Simulation summary

- single pseudomorphic atomic layer of Pt on Ir(111): RPBE (remark: the added element's arrangement is assumed) E_vac − E_F 5.3 eV
- Pt/Cu(100) surface alloy with 0.25 ML Pt in the top layer: RPBE (remark: the added element's arrangement is assumed) E_vac − E_F 4.7 eV
- NiSi2 (221), fluorite structure, unreconstructed, terrace ending in a whole Si-Ni-Si layer, vicinal to (111), second lowest-energy edge termination in PBEsol at midway chemical potentials, whose least coordinated atom is Ni with 4 neighbours, with 1 fewer Si atom per period than the crystal and its terraces would have: PBEsol (remark: not checked against measurements) E_vac − E_F 4.7 eV
- TiSi2 (111) (space group Fddd, no. 70), C54 structure, axes b < a < c, 18.6 Å slab, relaxed in the 1×1 cell, cut between atomic planes 0.28 Å apart, with Si outermost on both sides: r2SCAN E_vac − E_F 4.5 eV [experiment: TiSi2 (Fddd): work function = 4 eV (approximate mid-value of reported values)]
- W(110), with half a layer of O in threefold hollows (2×1): rev-vdW-DF2 E_vac − E_F 5.3 eV
- IrSi (100) (space group Pnma, no. 62), outer planes as cut: Ir2/Si/Si/Ir2 at depths of 0.0/1.0/1.8/2.8 Å, axes: 5.6 × 3.3 × 6.3 Å: r²SCAN+rVV10//rev-vdW-DF2 (remark: not checked against measurements) E_vac − E_F 5.1 eV [experiment: IrSi (Pnma): work function = 5.08 eV (photoemission in UHV)]
- MoSi2 (space group I4/mmm), (001) surface, outer planes as cut: Si/Si/Mo/Si at depths of 0.0/1.3/2.6/3.9 Å, axes: 3.2 × 3.2 × 7.9 Å: RPBE//rev-vdW-DF2 (remark: not checked against measurements) E_vac − E_F 5.1 eV [experiment: MoSi2 (I4/mmm): work function = 4.73 eV]
- AlCu (110) (space group C2/m, no. 12), outer planes as cut: Cu/Al/Al/Al at depths of 0.0/0.5/0.9/1.4 Å, axes: 12.1 × 4.1 × 6.9 Å: optB88-vdW//rev-vdW-DF2 (remark: not checked against measurements) E_vac − E_F 4.5 eV
- AlPd (201) (space group P2_13, no. 198), outer planes as cut: Al/Al/Al/Al at depths of 0.0/0.3/0.7/1.0 Å: r²SCAN+rVV10//rev-vdW-DF2 (remark: not checked against measurements) E_vac − E_F 4.2 eV
- NiSi (100) (space group Pnma, no. 62), MnP-type structure, axes b < a < c, 15.3 Å slab, cut between atomic planes 0.87 Å apart, with Ni outermost on one side and Si on the other, reconstructed in a cell of 5.56 × 6.69 Å: r2SCAN (remark: r2SCAN probably overstates the clean faces' magnetism) E_vac − E_F (on the side cut with Ni outermost) 4.8 eV, E_vac − E_F (on the side cut with Si outermost) 4.7 eV
- CuAl2 (space group I4/mcm), (112) surface, outer planes as cut: Al/Al/Al2Cu2/Al at depths of 0.0/0.8/1.4/2.1 Å, axes: 6.0 × 6.0 × 4.9 Å: r²SCAN+rVV10//rev-vdW-DF2 (remark: not checked against measurements) E_vac − E_F 4.2 eV
- WSi2, (2 1 -1) surface, C11b structure, unreconstructed, vicinal to (110), lowest-energy edge termination in PBEsol at midway chemical potentials, whose least coordinated atom is Si with 5 neighbours, stoichiometric: r²SCAN+rVV10 on rescaled PBEsol geometries (remark: not checked against measurements) E_vac − E_F 4.7 eV
- Mo5Si3 (110) (space group I4/mcm, no. 140), outer planes as cut: Mo2Si2/Mo2/Si/Mo2 at depths of 0.0/1.4/2.3/2.4 Å, axes: 9.7 × 9.7 × 4.9 Å: rev-vdW-DF2 (remark: not checked against measurements) E_vac − E_F 4.8 eV
- HfSi (100) (space group Pnma, no. 62), outer planes as cut: Si/Si/Hf/Hf at depths of 0.0/0.6/1.5/2.5 Å, axes: 6.9 × 3.8 × 5.2 Å: optB88-vdW//rev-vdW-DF2 (remark: not checked against measurements) E_vac − E_F 5.1 eV
- Ru (20-21) (space group P6_3/mmc, no. 194), vicinal surface without reconstruction, (10-11) terraces ending in two closely spaced planes, edge termination ranked second in stability by PBEsol, whose most undercoordinated atom is 6-coordinate Ru: r²SCAN+rVV10 on rescaled PBEsol geometries (remark: not checked against measurements; run without spin, though a magnetic state lies lower) E_vac − E_F 4.6 eV [experiment: Ru (hcp, P63/mmc): work function = 4.52 eV (photoelectric)]
- Al5W (10-11) (space group P6_322, no. 182), outer planes as cut: Al/Al/Al/Al at depths of 0.0/0.3/0.7/1.0 Å: r²SCAN+rVV10//rev-vdW-DF2 (remark: not checked against measurements) E_vac − E_F 4.3 eV
- free sheet of graphene: r²SCAN+rVV10 E_vac − E_F 4.3 eV
- ZrSi2 (021) (space group Cmcm, no. 63), outer planes as cut: Si/Si/Si/Zr at depths of 0.0/0.9/1.3/2.0 Å, axes: 3.7 × 14.8 × 3.7 Å: RPBE//rev-vdW-DF2 (remark: not checked against measurements; the surface reconstructs far from this termination) E_vac − E_F 4.4 eV [experiment: ZrSi2 (Cmcm): work function = 3.9 eV (approximate mid-value of reported values)]
- Al3Ta (space group I4/mmm), (213) surface, outer planes as cut: Ta/Al/Al/Al at depths of 0.0/0.4/0.7/1.1 Å, axes: 3.8 × 3.8 × 8.6 Å: r²SCAN+rVV10//rev-vdW-DF2 (remark: not checked against measurements) E_vac − E_F 4.0 eV [experiment: Al3Ta (phase not stated): work function = 3 eV (1500 K, approximate)]
- VSi2 (20-21) (space group P6_222, no. 180), outer planes as cut: VSi2/VSi2/Si/VSi at depths of 0.0/0.6/1.2/1.3 Å: rev-vdW-DF2 (remark: not checked against measurements) E_vac − E_F 4.5 eV [experiment: VSi2 (P6422): work function = 4.63 eV (photoemission in ultrahigh vacuum)]
- AlRu (111) (space group Pm-3m, no. 221), outer planes as cut: Al/Ru/Al/Ru at depths of 0.0/0.9/1.7/2.6 Å: r²SCAN+rVV10//rev-vdW-DF2 (remark: not checked against measurements) E_vac − E_F 4.6 eV
- Ir/Mo(110) surface alloy with 0.25 ML Ir in the top layer: PBEsol (remark: the added element's arrangement is assumed) E_vac − E_F 4.7 eV
- Rh (space group Fm-3m), (701) surface, unreconstructed, vicinal to (100): r²SCAN+rVV10 on rescaled PBEsol geometries (remark: not checked against measurements; run without spin, though a magnetic state lies lower) E_vac − E_F 5.0 eV [experiment: Rh (Fm-3m): work function = 5 eV]
- CoSi2 (311) (space group Fm-3m, no. 225), outer planes as cut: Si/Co/Si/Si at depths of 0.0/0.4/0.8/1.6 Å: RPBE//rev-vdW-DF2 (remark: not checked against measurements) E_vac − E_F 4.8 eV [experiment: CoSi2 (Fm-3m): work function = 4.4 eV]